* ScVC2 (R-3m), +1.5% biaxial strain in the (0001) plane: PET-MAD-S 1.6 (machine-learned potential) volume per atom 10.7 Å3/atom
* monoclinic MgBe3O4 (Pm): GGA-PBEsol volume per atom 8.1 Å3/atom
* rhombohedral ordered MgSn0.5Si0.5O3 (R3), +0.75% biaxial strain in the (10-10) plane: rigid-ion Morse (force field) volume per atom 10.4 Å3/atom
* rhombohedral ordered TiPtGe0.5Si0.5 (R3m), +1.6% biaxial strain in the (0001) plane: GGA-PBE volume per atom 17.9 Å3/atom
* NaLiS2 (P3m1), P3m1 order with 50% unlike pairs: GGA-PBE volume per atom 19.8 Å3/atom
* CeMg (Pm-3m), +0.8% uniaxial strain along [001]: GGA-PBE volume per atom 29.7 Å3/atom; vs measured: unstrained CeMg (Pm-3m): volume = 29.61 Å³/atom (diffraction)
* cubic InP (F-43m): r2SCAN+D3(BJ) volume per atom 25.4 Å3/atom; vs measured: volume = 25.27 Å³/atom (diffraction)
* orthorhombic Ti2VZrSi4 (Pmmm): GGA-PBEsol volume per atom 14.7 Å3/atom